Computed values

Q: What does HSE06@PBE give for ordered Ba1.5Sr0.5OI2 (Cm, monoclinic)?
A: The calculated band gap is 4.36 eV.

Task: estimate the MACE-MPA-0 (machine-learned potential) result for Mo2Fe2NiSi4 (P3m1, trigonal).
Answer: elastic tensor component C44 37.86 GPa

Q: What does GW (G0W0@PBEsol) give for ordered InSe0.5S0.5 (P-6m2, hexagonal)?
A: The calculated direct gap E_g,dir is 0.975 eV.

Q: What does DFT (PBEsol) give for TiVC2 (R-3m, rhombohedral)?
A: The product of resistivity and electron mean free path in the ab plane is 10.88 10⁻¹⁶ Ω m² and the ρλ along the c-axis is 10.03 10⁻¹⁶ Ω m².

In experiments on La2O3 (Ia-3), the volume is 18.62 Å³/atom (diffraction).
Q: What does PET-OMAD-S (machine-learned potential) give for hexagonal La2O3 (P-3m1) (remark: doubtful: it relaxed to a cell whose proportions differ from the given one's by over 8%)?
A: The atomic volume is 15.8 Å³ per atom.

Q: What does MACE-MPA-0 (machine-learned potential) give for Mo7W (Im-3m) (-3% uniaxial strain along [001])?
A: The atomic volume is 15.5 Å³ per atom.

Q: What does DFT (PBE) give for Sc3BBi (Pm-3m, cubic)?
A: The density of states within about 0.2 eV of the Fermi energy is 0.561 states/eV per atom.

Q: What does DFT (PBEsol) give for GaAl3O6 (Cm)?
A: The m_e* is 0.35 m_e.